First-principles data

rev-vdW-DF2 predicts that trigonal Mo2 S1 Te3 (space group No. 156) has a computed band gap of 0.2 eV.
PBEsol predicts that tetragonal Ba2 Nb1 O6 Sc1 (space group No. 123) (lattice parameters set to ScPb2NbO6 values) (remark: doubtful) has a computed band gap of 0.6 eV.
PBE0@PBE predicts that SrSbSe3 (space group R-3) has a computed band gap of 2.6 eV.
r2SCAN predicts that Al2TaNbO8 (space group Pnc2) (+1.5% biaxial strain in the (100) plane) has a computed band gap of 3.3 eV.
LDA gives rhombohedral Al2 Ga1 O6 Sc1 (space group No. 146) (+2.4% equibiaxial strain in (10-10)) a computed band gap of 4.3 eV.
GLLB-SC predicts that tetragonal Hf1 O6 Sn1 Sr2 (space group No. 87) (-3% equibiaxial strain in (001)) has a computed band gap of 7.5 eV.
GLLB-SC gives a sheet of HfZrSeS3O2 (-2% biaxial strain in its plane) a computed band gap of 1.9 eV.
PBE0@PBE predicts that Ga3Al3NP5 (space group Cm) (+3% uniaxial strain along [010], other dimensions held) has a computed band gap of 1.3 eV.
PBEsol gives hexagonal potassium carbonate (space group No. 194) (under uniaxial strain of +3% in the [0001] direction) a computed band gap of 3.1 eV.
MS2 predicts that In4SeS3 (space group Pm) (+3.6% shear strain between [001] and [010]) (remark: doubtful: the k-points may have missed a band edge, or a crossing of bands) has a computed band gap of 1.1 eV.
PBE0@PBE gives monoclinic Cd1 Mg1 Te4 Zn2 (space group No. 8) (+2.25% equibiaxial strain in (001)) a computed band gap of 2.4 eV.
r2SCAN predicts that α-cadmium orthotellurate ((001) biaxial strain, ε∥ = +2%, ε⊥ = 0) has a computed band gap of 1.0 eV.
PBEsol gives tetragonal Hf1 O8 Zr3 (space group No. 115) a computed band gap of 4.1 eV.
r2SCAN gives a freestanding sheet of Mo1 S1 Se1 (biaxial in-plane strain ε = +3%) a computed band gap of 1.0 eV.
GW (G₀W₀@PBE) gives rutile tin dioxide (space group No. 136) a computed band gap of 1.9 eV. As measured, it has a band gap of 3.7 eV (n-type).
GW (G₀W₀@PBE) predicts that hexagonal silver chloride (space group No. 186) has a computed band gap of 2.5 eV. In the lab, AgCl (face-centred cubic, Fm-3m) shows a band gap of 3.3 eV.
vdW-DF-cx predicts that a freestanding sheet of S3 Se1 W2 (uniaxially strained by +1% along a shortest lattice vector) has a computed band gap of 1.8 eV.
HSE06 predicts that cubic lead telluride (space group No. 225) has a computed band gap of 1.0 eV. Experiment gives it a band gap of 0.31 eV (direct).
HSE06@PBE gives a freestanding sheet of In1 Sb3 Te6 a computed band gap of 0.6 eV.
HSE06@PBE predicts that hexagonal Mo1 S2 Se2 W1 (space group No. 187) (-1% equibiaxial strain in (0001)) has a computed band gap of 1.3 eV. In experiments on Mo1 S2 Se2 W1 (alloy, P63/mmc), the optical gap is 1.74 eV (nanostructure, UV-Vis absorbance).
PBEsol predicts that cubic aluminum nitride (space group No. 216) has a computed band gap of 3.2 eV. When it is measured, the band gap is 5.34 eV (zincblende).
r2SCAN gives tetragonal Ag1 Li1 O1 (space group No. 139) (initial space group I-4m2) a computed band gap of 1.5 eV.
rSCAN predicts that tetragonal yttrium dicarbide has a computed band gap of 0.0 eV. Experimentally, YC2 (I4/mmm) has a band gap of 0 eV (CaC2 type (C11a), body-centred tetragonal, a metal, no gap).
r2SCAN predicts that tetragonal Ca1 O7 Sr2 Ti2 (space group No. 107) has a computed band gap of 2.3 eV.
r2SCAN gives a freestanding sheet of Ba1 Sb2 Te4 (lattice parameters set to PbSb2Te4 values) a computed band gap of 1.1 eV.
PBEsol gives a sheet of ZrSn2S6 (on the lattice of TiSn2S6) a computed band gap of 0.8 eV.
rev-vdW-DF2 gives monoclinic As1 B3 N2 (space group No. 12) a computed band gap of 0.0 eV.
PBEsol gives trigonal Cd1 S5 Zn4 (space group No. 156) (+1% equibiaxial strain in (0001)) a computed band gap of 1.5 eV. As measured, Cd1 S5 Zn4 (alloy, F-43m) has a band gap of 3.25 eV (film, 190 nm, optical absorption).
PBE gives rhombohedral Al3 Ga1 O6 (space group No. 148) a computed band gap of 4.8 eV. In experiments on Al3 Ga1 O6 (alloy, R-3c), the band gap is 7.88 eV (film, XPS energy-loss onset).
LDA (VWN) gives Ta2N (space group P63/mmc) a computed band gap of 0.0 eV. Experiment gives Ta2N (hexagonal, P63/mmc) a band gap of 0 eV (metallic, no gap).
PBE gives Hf2TiRuN4 (space group Pmmm) (at 2 GPa) a computed band gap of 0.0 eV.
r2SCAN+rVV10 gives trigonal Hf1 S1 Se1 (space group No. 156) a computed band gap of 0.5 eV.